First-principles data

Crystal & Space group & System & Method & Remark & Result & expt. \\
\hline
Pb2HfTiO6 & I4mm & at 2.5 GPa & r2SCAN meta-GGA & - & calculated min. direct gap 3.034 eV & - \\
BaI$_2$ & Fm$\bar{3}$m & - & GGA-PBE & - & Hill-averaged shear modulus G$_H$ 6.70 GPa; VRH-averaged elastic modulus E 17.99 GPa; C$_{11}$ 36.49 GPa; C$_{12}$ 10.46 GPa; C$_{44}$ 4.15 GPa & - \\
AlInTe$_2$ & R$\bar{3}$m & +1.2% uniaxial strain along [11-20] & PET-MAD-S 1.6 (machine-learned potential) & - & volume per atom 28.7 Å^3/atom & - \\
BiS$_6$Sb$_2$Sc & - & isolated sheet & WC & doubtful & E$_{vac}$ − E$_{CBM}$ 5.15 eV & - \\
In$_2$SSe & P$\bar{6}$m2 & - & PBE+D3(BJ) & without LO-TO splitting & ω$_{max}$(Γ) 273 1/cm & - \\
SiO2 & I-4m2 & -0.75% biaxial strain in the (100) plane & Vashishta (force field) & - & volume per atom 20.4 Å^3/atom & unstrained SiO2 (P3221): volume 12.55 Å³/atom (diffraction) \\
Sn2Ge2Se3Te & Pm & +1.6% uniaxial strain along [010], other dimensions held & rev-vdW-DF2 & - & hole effective mass m$_h$* harmonically averaged over directions 0.260 m_0; energy relative to the unstrained structure 1.272 meV atom⁻¹; axial stress under uniaxial loading (tensile positive) 1.060 GPa & - \\
CsCl-type MgPd & Pm-3m & +3% uniaxial strain along [001] & GGA-PBEsol & without LO-TO splitting & ω$_{max}$(Γ) 256 1/cm & - \\
Al$_2$Ga$_2$Sr & C2/m & - & GGA-PBE & - & volume per atom 22.2 Å^3/atom & - \\
C$_2$SiTi & P3m1 & +2% biaxial strain in the (0001) plane & GGA-PBEsol & - & energy relative to the unstrained structure 10.51 meV atom⁻¹; average in-plane stress (tensile positive) 7.101 GPa & - \\
PdPtSi$_2$ & Pmn2$_1$ & +0.8% biaxial strain in the (100) plane & GGA-PBEsol & - & volume per atom 14.9 Å^3/atom & - \\
AlN$_3$ScY & P3m1 & - & r2SCAN meta-GGA & - & conduction-band effective mass 0.31 m_0 & - \\
KCrS2 & R-3m & spins alternating (10-11) planes & r2SCAN meta-GGA & - & calculated density 3.168 g/cm³; average nearest-neighbor distance 2.616 angstrom & - \\
NaGa4 & I4/mmm & -3.6% biaxial strain in the (001) plane & MACE-MPA-0 (machine-learned potential) & without LO-TO splitting & ω$_{max}$(Γ) 222 1/cm & - \\
lithium niobite (LiNbO$_2$) & - & -3.6% uniaxial strain along [0001] & GW (G₀W₀@PBEsol) & - & calculated min. direct gap 2.361 eV & - \\
Bi$_2$Ga$_2$O$_9$V$_2$ & Pbam & - & r2SCAN meta-GGA & - & net spin moment 0.00 μB/atom & - \\
CaCuOTe & Pmmm & - & SevenNet-l3i5 (machine-learned potential) & - & formation enthalpy -0.75 eV/atom & - \\
Ga$_2$InN$_3$ & I4/mmm & - & PET-OMat-S (machine-learned potential) & - & formation enthalpy 0.13 eV/atom & - \\
Dy$_2$InNi$_2$ & P4/mbm & - & GGA-PBE & - & volume per atom 19.9 Å^3/atom & - \\
IrMoO$_5$ & Amm2 & -1.2% biaxial strain in the (001) plane & GGA-PBEsol & - & volume per atom 12.7 Å^3/atom & - \\
B$_3$GaP$_4$ & P$\bar{4}$3m & - & WC & - & ν$_H$ 0.192; Vickers hardness predicted by an empirical model 16.34 GPa; isotropic aggregate V$_P$ 9.092 km/s; S-wave velocity of the polycrystalline material 5.615 km/s; elastic-constant Debye temperature T$_D$ 771.2 K & - \\
Si2N2O & Imm2 & - & GGA-PBE & - & calculated E$_g$ 4.70 eV & - \\
Co$_2$NiRuSi$_8$ & C2/m & - & revPBE & - & formation enthalpy -0.34 eV/atom & - \\
LaO$_2$Rb & R$\bar{3}$m & at 10 GPa & AM05 & - & volume per atom 20.4 Å^3/atom & LaO2Rb (R-3m) at ambient pressure: volume 19.82 Å³/atom (diffraction) \\
Cd$_2$Hg$_2$S$_3$Se & P3m1 & +2% biaxial strain in the (10-10) plane, other dimensions held & Stillinger-Weber (force field) & - & min. optical phonon freq. at Γ (imag. as negative) 43.27 1/cm & - \\
AlGa$_3$Sb$_4$ & P3m1 & +0.75% shear strain between [1-100] and [11-20] & r2SCAN meta-GGA & - & calculated E$_g$ 0.40 eV & - \\
Ga2PN & P-4m2 & - & GGA-PBE & - & formation enthalpy -0.21 eV/atom & - \\
LaO$_6$Y$_3$ & R3 & +1.2% biaxial strain in the (0001) plane & GGA-PBE & - & conduction-band effective mass 0.56 m_0 & - \\
TaVS5 & Pm & at 3 GPa & GGA-PBEsol & - & lattice parameter along the a axis 4.551 angstrom; length of lattice vector b 3.991 angstrom; cell length c 7.293 angstrom; calculated density 4.924 g/cm³; average nearest-neighbor distance 2.278 angstrom; shortest S–X distance (X in the first shell) 2.209 angstrom & - \\
GeSi & Imm2 & -2.25% biaxial strain in the (100) plane & GGA-PBE & without LO-TO splitting & ω$_{max}$(Γ) 498 1/cm & Si0.5Ge0.5 (diamond-type random alloy, Fd-3m): highest zone-centre phonon 490 cm⁻¹ (film, 300 K, Raman scattering) \\
CN$_4$Zr$_5$ & I4/m & - & AM05 & doubtful: it includes the strain energy of another functional's geometry & formation enthalpy -1.86 eV/atom & - \\
B$_2$MgO$_6$Sr$_2$ & C2/m & +0.75% biaxial strain in the (010) plane & GGA-PBE & - & conduction-band effective mass 0.47 m_0 & - \\